Computed values

Calculations on CaAg2GeS4 in I222 with PBEsol yield a frequency of the lowest Γ-point optical mode (negative values denote imaginary frequencies) of 46.58 cm⁻¹. With r2SCAN, we obtain for B2Al4Sb5As in #156 (remark: without LO-TO splitting) an ω_max(Γ) of 576 cm⁻¹. Calculations on GeTiO4 in #65 with PBEsol yield a calculated bandgap energy of 1.21 eV. Calculations on La4Ni3PtBi4 in P-43m with r2SCAN yield a me* of 0.32 m0. Calculations on CaNbO3 in #167 with LDA yield a calculated bandgap energy of 0.00 eV. Calculations on Sr2Pt3Zn in R-3m with r2SCAN yield a length of lattice vector a of 5.688 Å, a lattice constant c of 12.75 Å, a crystal density of 11.52 g/cm^3, a mean NN distance of 2.831 Å and a Sr–neighbour distance averaged over the 16 closest atoms of 3.278 Å. With evGW0@r²SCAN, we obtain for ZrS2 (zirconium(IV) sulfide) in #166 (under biaxial strain of -1.5% in the (0001) plane) a calculated minimum direct energy gap of 2.833 eV. Calculations on SnSiC in #164 (under uniaxial strain of +1.5% in the [1-100] direction) with HSE06 (remark: doubtful) yield a calculated minimum direct energy gap of 0.206 eV. With PET-OMAD-S (machine-learned potential), we obtain for In3GaN4 in #215 an aggregate compressional wave velocity VP of 5.710 km s⁻¹, a polycrystalline transverse sound velocity of 2.980 km s⁻¹ and an elastic Debye temperature θD of 408.0 K. Calculations on CsNaCdO2 in C2/m with r²SCAN+D3(BJ) yield a total (electronic + ionic) dielectric constant of 11.0. Calculations on KNa2BiO4 in I-42m with PET-OMAD-S (machine-learned potential) yield a c44 of 15.22 GPa, a VRH Poisson's ratio of 0.329, an aggregate compressional wave velocity VP of 3.474 km s⁻¹, a polycrystalline transverse sound velocity of 1.755 km s⁻¹ and an elastic Debye temperature θD of 227.3 K. Calculations on W3MoS3Se5 in #156 (under 4.5 GPa) with rVV10 yield a frequency of the lowest Γ-point optical mode (negative values denote imaginary frequencies) of 22.78 cm⁻¹. With HSE06+D3, we obtain for GaSeCl in P21/m a cell volume per atom of 27.9 Å³ per atom. Calculations on Mn2CoSn in #216 (under uniaxial strain of +2.4% in the [111] direction) with revTPSS yield a D(E) averaged from about 0.2 eV below to about 0.2 eV above EF of 0.991 states/eV per atom, a ⟨vF⟩ of 2.583 10⁵ m/s, a spin polarisation of the electronic states near the Fermi level of -55.29 % and a maximum spin magnetic moment on a single atom of 3.440 μ_B. With HSE06, we obtain for Cu2CdTiS2Se2 in #42 a frequency of the lowest Γ-point optical mode (negative values denote imaginary frequencies) of 53.56 cm⁻¹. With PBEsol, we obtain for CsWBr6 in R-3m (remark: without LO-TO splitting) an ω_max(Γ) of 230 cm⁻¹. Calculations on P4Se3 in R-3m with optB86b-vdW yield a calculated bandgap energy of 0.00 eV. With PET-OMAD-S (machine-learned potential), we obtain for BaSrAg2Zn2 in #164 a formation energy from the elements of -0.23 eV per atom. Calculations on TiVNi2Si4 in #123 with PBEsol yield a D(E) averaged from about 0.2 eV below to about 0.2 eV above EF of 0.625 states/eV per atom, a spin polarisation of the electronic states near the Fermi level of 21.50 % and a maximum spin magnetic moment on a single atom of 0.590 μ_B. Calculations on BaCaIr2Ge6 in #38 (under 3 GPa) with r2SCAN yield a length of lattice vector a of 6.300 Å, a b-axis length of 6.277 Å, a lattice constant c of 10.01 Å, a crystal density of 8.366 g/cm^3, a mean NN distance of 2.592 Å and a minimum first-shell coordination distance d_min of Ca of 3.254 Å. With r²SCAN+D3(BJ)-ATM+SOC, we obtain for HfW2O8 (hafnium tungstate) in #164 (under biaxial strain of -1.6% in the (0001) plane) a cell volume per atom of 16.2 Å³ per atom. With PET-OMAD-S (machine-learned potential), we obtain for HgAl2Te4 in I-4 (remark: without LO-TO splitting) an ω_max(Γ) of 331 cm⁻¹. With TM, we obtain for K2PbSeTe in #11 a cell volume per atom of 39.8 Å³ per atom. Calculations on GeHfO4 in #65 with SevenNet-0 (machine-learned potential) yield a cell volume per atom of 11.2 Å³ per atom. In experiments on GeHfO4 (I41/a), the volume is 10.34 Å³/atom (diffraction).